DFT (PBEsol) run on MgB2, (10-11) film, about 11 Å thick, with Al for the outermost Mg finished: computed energy gap = 0.00 eV
SevenNet-0 (machine-learned potential) run on Sc4InSnC2 (space group P-6m2) finished: bulk modulus K = 90 GPa
r2SCAN meta-GGA run on hexagonal BiSnTi4N2 (space group P-6m2), (11-20) face, 8.0 Å slab finished: γ_surf = 1.31 J/m^2
DFT (PBEsol) run on trigonal silver fulminate (AgNCO) (space group R-3), Sb substituting for C, 1 in 6 (remark: doubtful) finished: net spin magnetisation per cell = 0.500 μ_B, largest local magnetic moment (spin contribution) = 0.119 μ_B
r2SCAN+SOC run on Sr5Pb3F (space group Fmmm), In substituting for Pb (9-fold site), 1 in 12 finished: electronic DOS in a window of about ±0.4 eV centered on the Fermi energy = 0.500 states/eV per atom
r2SCAN+SOC run on Hf2Zn (space group I4/mmm), (100) surface, 8.0 Å film finished: electronic DOS in a window of about ±0.2 eV centered on the Fermi energy = 0.904 states/eV per atom
OFR2 run on tetragonal AgCa2 (space group I4/mcm), (101) face, 12.2 Å slab finished: electron work function = 2.84 eV
DFT-LDA run on monoclinic Sn2GeSi (space group Pm), (010) face, 14.8-Å-thick slab passivated with hydrogen finished: CBM depth below vacuum = 3.80 eV
DFT (PBEsol) run on hexagonal Ga2RuSc6 (space group P-62m), (10-10) face, 13.2 Å slab finished: electronic DOS in a window of about ±0.2 eV centered on the Fermi energy = 1.371 states/eV per atom
DFT (PBEsol) run on tetragonal Nb3Ti4 (space group I4/mmm) finished: average volume per atom = 16.9 A^3/atom
DFT (PBEsol) run on tetragonal Ag2V3 (space group I4/mmm), (110) face, 4.2 Å slab finished: electron work function = 4.47 eV
r2SCAN meta-GGA run on Cd5ZnS6 (space group Pm), neutral Cd interstitial, 24-atom cell finished: computed widest DOS gap near the Fermi level EF = 0.706 eV, computed highest occupied to lowest unoccupied eigenvalue gap = 0.178 eV
Stillinger-Weber (force field) run on triclinic HgZn2CdS3Se (space group P1) finished: average volume per atom = 23.0 A^3/atom
r2SCAN meta-GGA run on hexagonal InAgNi2 (space group P-6m2), substitutional Cu impurity at the Ag site (site 2 of 3), 1 in every 9 substituted finished: a = 5.053 angstrom, c lattice constant = 8.780 angstrom, average nearest-neighbor distance at the 9-coordinate dopant site = 2.679 angstrom, change in cell volume per atom = -0.952 %
HSE06 hybrid DFT run on tetragonal Sr5Se4Te (space group I4/m), substitutional S impurity at the Se site, 1 in every 16 substituted finished: a = 10.03 angstrom, c lattice constant = 6.364 angstrom, average nearest-neighbor distance at the 6-coordinate dopant site = 3.105 angstrom, change in cell volume per atom = -0.526 %
r2SCAN meta-GGA run on orthorhombic CoRu2Mn3As3 (space group Amm2), (010) face, 11.0 Å slab finished: γ_surf = 1.51 J/m^2
r2SCAN meta-GGA run on cubic GaNiMnV (space group F-43m) finished: computed energy gap = 0.00 eV
r2SCAN+SOC run on tetragonal HfScN2 (space group P4/mmm) finished: electronic DOS in a window of about ±0.4 eV centered on the Fermi energy = 0.216 states/eV per atom
DFT (PBEsol) run on BiMnO4, thin (110)-oriented layer, ~8 Å thick, indexed on the ordered crystal's axes, outermost O replaced by S finished: electronic DOS in a window of about ±0.2 eV centered on the Fermi energy = 0.252 states/eV per atom, degree of spin polarisation around EF = 91.57 %, largest local magnetic moment (spin contribution) = 2.044 μ_B
HSE06 hybrid DFT run on Hf3Al2, (100) film, about 11 Å thick, with Sn for the outermost Al finished: electron work function = 3.97 eV
r2SCAN meta-GGA run on cubic PdAsS (space group P213) finished: a = 5.992 angstrom, crystal density = 6.588 g/cc, average nearest-neighbor distance ⟨dNN⟩ = 2.345 angstrom, separation of the closest pair of atoms = 2.265 angstrom [experiment: a = 5.949 Å]
r2SCAN meta-GGA run on tetragonal Ni9Pd2Co (space group P4/mmm), neutral vacancy on the Pd sublattice, calculated in a cell of 48 atoms finished: electronic DOS in a window of about ±0.4 eV centered on the Fermi energy = 1.069 states/eV per atom, degree of spin polarisation around EF = -73.12 %, net spin magnetisation per cell = 38.44 μ_B, largest local magnetic moment (spin contribution) = 2.128 μ_B
r2SCAN meta-GGA run on tetragonal AgBaSb (space group I41md) finished: average volume per atom = 32.1 A^3/atom [experiment: AgBaSb (P63/mmc): volume 30.99 Å³/atom (diffraction)]
LAK run on Rb2MgFeH6 (space group P-3m1), (11-20) surface, 6.0 Å film finished: ionization potential (IP) = 2.50 eV